First-principles data

With DFT-LDA, we obtain for the (010) surface of Zn2SeTe (Cm) (8.3 Å film) a computed electronic band gap of 1.75 eV. In experiments on bulk ZnSe0.5Te0.5 (alloy, F-43m), the band gap is 2.3 eV.
Calculations on the (111) surface of VPd3 (Pm-3m) (6.6 Å film) with PBEsol+DMFT yield a computed electronic band gap of 0.00 eV.
Calculations on TeO$_2$ (Ima2, No. 46) with GGA-PBEsol yield a computed electronic band gap of 2.58 eV. In experiments on TeO2 (P41212), the band gap is 3.58 eV (powder, 295 K, diffuse reflectance).
Calculations on a (110)-oriented surface of ordered Hf$_{0.25}$Zr$_{0.5}$Ti$_{0.25}$N (P4mm, No. 99) (film 6.7 angstroms in thickness) with HSE yield a computed electronic band gap of 0.00 eV.
Calculations on ZrNbTa$_2$Ge$_2$ (P4mm, No. 99) with GGA-PBEsol yield a computed electronic band gap of 0.00 eV.
With HSE, we obtain for a (110)-oriented surface of Ti$_4$WCo$_3$ (P4/mmm, No. 123) (film 6.4 angstroms in thickness) a computed electronic band gap of 0.00 eV.
With HSE06+D3, we obtain for an ultrathin sheet of InSiS$_3$ (P-31m, No. 162) (2L) a computed electronic band gap of 2.67 eV.
With r2SCAN+SOC, we obtain for a (110)-oriented surface of Ca$_2$LaY (P4mm, No. 99) (film 10.5 angstroms in thickness) a computed electronic band gap of 0.00 eV.
With HLE17, we obtain for a (110)-oriented surface of ordered Sr$_{0.5}$Ca$_{0.5}$Ag (P4/mmm, No. 123) (film 5.3 angstroms in thickness) a computed electronic band gap of 0.00 eV.
With r²SCAN, we obtain for VCr$_2$Rh$_5$ (I4/mmm, No. 139) (remark: doubtful) a computed electronic band gap of 0.00 eV.
With r²SCAN, we obtain for SrIn (C2/m, No. 12) a computed electronic band gap of 0.00 eV.
With PBEsol+D3, we obtain for SrLaAgSTe$_2$ (Cmcm, No. 63) a computed electronic band gap of 1.03 eV.